Simulation summary

* InAl4N2P3 (R3m), (11-20) surface, 5.5 Å film: HSE06 theoretical energy band gap 1.51 eV
* MoS2TaTe2 (No. 156): PBEsol DOS within ~0.4 eV of E_F 0.556 states/eV per atom, max. atomic spin moment m_s 0.000 μ_B
* Ti3Ir (Fm-3m), (110) surface, 8.8 Å film: r2SCAN specific surface energy 2.13 J/m^2
* NbMoCo4 (R-3m): r2SCAN DOS within ~0.4 eV of E_F 1.084 states/eV per atom, spin polarization P close to the Fermi level -15.43 %, max. atomic spin moment m_s 1.860 μ_B
* CsAgCdTe2 (I-4m2), (100) surface, 4.6 Å film: r2SCAN ⟨d_NN⟩ 2.961 Å, slab thickness between the outermost nuclei 6.091 Å, minimum nearest-neighbour distance 2.719 Å
* Ag2Cu3NiSn2 (Pm), neutral Ag-on-Cu antisite (site 3 of 3), 32-atom cell, from the pure elements: LDA (remark: doubtful: it includes the strain energy of another functional's geometry) E_form -0.21 eV
* C5Ta3TiV (No. 160), substitutional Hf impurity at the Ta site (site 3 of 3), 1 in 12: TM (remark: doubtful: the cells may differ in a second way, such as a distortion that only some of them made, so their differences needn't come from the stated change) DOS within ~0.4 eV of E_F 0.326 states/eV per atom
* Au3Ag2Zn2 (C2/m), (001) surface, 12.6 Å film: HISS theoretical energy band gap 0.00 eV
* orthorhombic Ba2O4Si, substitutional Bi impurity at the Si site, 1 in 4: PBEsol ΔE_sub 8.20 eV
* IrNiO6Sr3 (No. 167): r2SCAN max. atomic spin moment m_s 1.655 μ_B; vs experimental value: ordered moment 1.5 μB (rhombohedral chain structure (K4CdCl6-type), for Ni, 2 K, neutron powder diffraction)
* In2O5Sn (No. 63): HSE06 cell length a 4.002 Å, cell parameter along the b axis 10.71 Å, cell parameter along the c axis 10.49 Å, ρ 6.324 g cm⁻³, ⟨d_NN⟩ 2.061 Å, minimum nearest-neighbour distance 1.991 Å
* Ca3In2Mg2 (No. 71), (010) slab, 10.0 Å film: HSE12s (remark: doubtful: it includes the strain energy of another functional's geometry) specific surface energy 0.80 J/m^2